DFT results

When Nb2S5 in I4/mmm is calculated with SevenNet-l3i5 (machine-learned potential), the V/N is 35.4 Å3/atom.
When TiSi in Cmmm ((001) biaxial strain, ε = +3%) is calculated with DFT-LDA, the V/N is 14.2 Å3/atom.
When WS3 in P4/ncc is calculated with PET-MAD-S 1.6 (machine-learned potential) (remark: doubtful: it relaxed to a cell whose proportions differ from the given one's by over 8%), the V/N is 22.6 Å3/atom.
We ran GGA-PBE on NaPd2 in P63/mmc and found that its V/N is 18.3 Å3/atom.
We ran GGA-PBEsol on In5P2As2Sb in R3m and found that its V/N is 28.3 Å3/atom.
When PbCsIBr2 in P4/mmm is calculated with GGA-PBE, the V/N is 46.3 Å3/atom.
When Bi3NiPt2Lu3 in Imm2 is calculated with GGA-PBE, the V/N is 24.2 Å3/atom.
We ran GGA-PBE on RuSi in P4/nmm and found that its V/N is 13.4 Å3/atom.
We ran GGA-PBE on K2PtCl6-type MoRb2Cl6 and found that its V/N is 29.6 Å3/atom.
When NbZr4HfN6 in Cm ((001) biaxial strain, ε = +1.5%) is calculated with GGA-PBEsol, the V/N is 11.7 Å3/atom.
We ran GGA-PBE on SnGe in I-4m2 (uniaxial [110] strain of +2%) and found that its V/N is 24.1 Å3/atom.
When Ti2SrBaO6 in Amm2 ((001) biaxial strain, ε = -2.4%) is calculated with rigid-ion Morse (force field) (remark: doubtful), the V/N is 12.0 Å3/atom.
When Cu in Fm-3m is calculated with GGA-PBEsol, the V/N is 11.4 Å3/atom. When it is measured, the volume is 11.81 Å³/atom (diffraction).
We ran Stillinger-Weber (force field) on Zn5S3SeTe in Imm2 ((001) biaxial strain, ε = -0.5%) and found that its V/N is 22.2 Å3/atom.
When B3Sb2As in Imm2 (+0.75% biaxial strain in the (001) plane) is calculated with DFT-LDA, the V/N is 16.2 Å3/atom.
We ran MACE-MPA-0 (machine-learned potential) on TiFe2BaO6 in R3 and found that its V/N is 12.4 Å3/atom.